Simulation summary

A hafnium dopant on a titanium site (HfTi) (site 1 of 2) in Ag₃Ti₄ in I4/mmm, tetragonal (site fraction 1/20) was studied in HSE06, where its density of states within about 0.4 eV of the Fermi level equals 0.374 states/eV per atom. A neutral H interstitial in Sr2Pt3Sn in R-3m (24-atom cell) was studied in r2SCAN, where its density of states within about 0.4 eV of the Fermi level equals 0.405 states/eV per atom. Within PBEsol, a neutral missing silicon atom (VSi) (10-fold site) in NiRuMo₂Si₂ in R3m, rhombohedral (supercell size: 24 atoms) is found to have a density of states within about 0.4 eV of the Fermi level of 0.835 states/eV per atom, a net spin moment of the cell of 0.000 μB and a largest spin moment on one atom of 0.000 μB. Within PBEsol, a magnesium dopant on a niobium site (MgNb) in Nb₄O₅ in P4₂/nmc, tetragonal (site fraction 1/16) is found to have a density of states within about 0.4 eV of the Fermi level of 0.331 states/eV per atom. A neutral missing nitrogen atom (VN) (site 4 of 5) in Nb₄Hf₂CN₅ in P3m1, trigonal (supercell size: 48 atoms) was studied in r2SCAN, where its density of states within about 0.4 eV of the Fermi level equals 0.360 states/eV per atom. WTa₂Te₆ in C2/m, monoclinic was studied in r²SCAN+D3(BJ), where its density of states within about 0.4 eV of the Fermi level equals 0.298 states/eV per atom. Within v2-sregTM, MoWNb₄ in P2/m, monoclinic is found to have a density of states within about 0.4 eV of the Fermi level of 0.935 states/eV per atom. Within r2SCAN, a neutral Mg vacancy (site 3 of 3) in Mg5In4Ga in P4/mmm (40-atom cell) is found to have a density of states within about 0.4 eV of the Fermi level of 0.361 states/eV per atom. An arsenic dopant on a silicon site (AsSi) in Pt₆Ca₂Si₃ in P31m, trigonal (site fraction 1/9) was studied in BEEF-vdW, where its density of states within about 0.4 eV of the Fermi level equals 0.412 states/eV per atom. A neutral missing tungsten atom (VW) (next to 2 Mo, 4 Ta and 2 W) in Mo₂W₃Ta₂ in C2/m, monoclinic (supercell size: 28 atoms) was studied in HSE06, where its density of states within about 0.4 eV of the Fermi level equals 0.473 states/eV per atom. Within PBEsol, Se substituting for S in Ti5S4 in I4/m (1 in 12) is found to have a density of states within about 0.4 eV of the Fermi level of 0.730 states/eV per atom. A niobium dopant on a tantalum site (Nb_Ta) in V₂TaSi₆ in C222, orthorhombic (site fraction 1/4) was studied in PBEsol, where its density of states within about 0.4 eV of the Fermi level equals 0.413 states/eV per atom. Au substituting for Cu in CaMgCu in P4/nmm (25% Au) was studied in HSE06, where its density of states within about 0.4 eV of the Fermi level equals 0.451 states/eV per atom. Within HSE12s, a neutral germanium-on-silicon antisite (GeSi) in Zr₄GeSi in P4/mcc, tetragonal (supercell size: 24 atoms) is found to have a density of states within about 0.4 eV of the Fermi level of 0.410 states/eV per atom. An arsenic dopant on a silicon site (As_Si) in MnV₅Si₂ in P4̄m2, tetragonal (site fraction 1/8) was studied in PBEsol (remark: doubtful: the average over energy may be far from the value at the Fermi level itself, and can even change the other way), where its density of states within about 0.4 eV of the Fermi level equals 0.748 states/eV per atom. N substituting for O (site 1 of 3) in Sr3Fe2O7 in I4/mmm (1 in 28) was studied in r²SCAN+rVV10, where its density of states within about 0.4 eV of the Fermi level equals 0.179 states/eV per atom, its spin polarisation near the Fermi level equals 14.78 %, its net spin moment of the cell equals 30.36 μB and its largest spin moment on one atom equals 3.299 μB. Within HSE03, FeGe₂ in I4/mcm, tetragonal is found to have a density of states within about 0.4 eV of the Fermi level of 0.287 states/eV per atom, a spin polarisation near the Fermi level of 16.60 % and a largest spin moment on one atom of 2.703 μB. Measurements on it find an ordered moment of 1.2 μB (tetragonal Al2Cu type, for Fe). Within BLYP, Ta substituting for Pd in B2 PdAl in Pm-3m (1 in 16) is found to have a density of states within about 0.4 eV of the Fermi level of 0.346 states/eV per atom. Within LDA, a neutral missing gallium atom (VGa) in SnGa₂Co₂ in P3̄m1, trigonal (supercell size: 30 atoms) is found to have a density of states within about 0.4 eV of the Fermi level of 0.833 states/eV per atom. A neutral Ta vacancy (site 1 of 3) in Ta3MoC2 in P3m1 (24-atom cell) was studied in v2-sregTM, where its density of states within about 0.4 eV of the Fermi level equals 0.405 states/eV per atom. Ga substituting for Sn in La3Sn4Bi in I4/mcm (1 in 16) was studied in r2SCAN, where its density of states within about 0.4 eV of the Fermi level equals 0.521 states/eV per atom. A silver dopant on a palladium site (AgPd) in B2 PdMn (site fraction 1/16) was studied in HSE06, where its density of states within about 0.4 eV of the Fermi level equals 0.368 states/eV per atom and its net spin moment of the cell equals 0.000 μB. Within PBEsol, a molybdenum dopant on a scandium site (MoSc) in B1 ScN (site fraction 1/16) is found to have a density of states within about 0.4 eV of the Fermi level of 0.194 states/eV per atom. A neutral missing tellurium atom (VTe) (site 3 of 4) in TiZr₃Te₈ in C2/m, monoclinic (supercell size: 24 atoms) was studied in optB88-vdW, where its density of states within about 0.4 eV of the Fermi level equals 0.530 states/eV per atom. Within r²SCAN+rVV10, Re substituting for Al in Cr2AlC MAX phase in P63/mmc (1 in 8) (remark: doubtful) is found to have a density of states within about 0.4 eV of the Fermi level of 0.606 states/eV per atom, a spin polarisation near the Fermi level of 11.01 %, a net spin moment of the cell of 6.27 μB and a largest spin moment on one atom of 1.852 μB. A cadmium dopant on an aluminum site (CdAl) in Al₂YLa in P4/mmm, tetragonal (site fraction 1/16) was studied in PBEsol, where its density of states within about 0.4 eV of the Fermi level equals 0.546 states/eV per atom. Within r2SCAN, a neutral Al vacancy (next to 8 Al and 2 Rh) in LaRhAl11 in P-1 (26-atom cell) is found to have a density of states within about 0.4 eV of the Fermi level of 0.374 states/eV per atom. A neutral indium-on-scandium antisite (InSc) (next to 8 Au, 3 In and 3 Sc) in InAu₃Sc₂ in P3̄m1, trigonal (supercell size: 36 atoms) was studied in HSE06, where its density of states within about 0.4 eV of the Fermi level equals 0.362 states/eV per atom. Within r2SCAN, Mg substituting for Ca (13-fold site) in Ca4In2O in I41/amd (1 in 16) is found to have a density of states within about 0.4 eV of the Fermi level of 0.271 states/eV per atom. A neutral tungsten-on-aluminum antisite (WAl) (site 1 of 2) in AlWN₂ in P3m1, trigonal (supercell size: 32 atoms) was studied in HSE03, where its density of states within about 0.4 eV of the Fermi level equals 0.174 states/eV per atom. MgLa12In3 in P4/mmm was studied in r²SCAN+SOC, where its density of states within about 0.4 eV of the Fermi level equals 1.240 states/eV per atom. Within r2SCAN, a manganese dopant on an iridium site (MnIr) (4-fold site) in PtIr₃Ca₂Si₄ in C222, orthorhombic (site fraction 1/9) is found to have a density of states within about 0.4 eV of the Fermi level of 0.472 states/eV per atom, a spin polarisation near the Fermi level of -3.07 %, a net spin moment of the cell of 3.288 μB and a largest spin moment on one atom of 3.629 μB.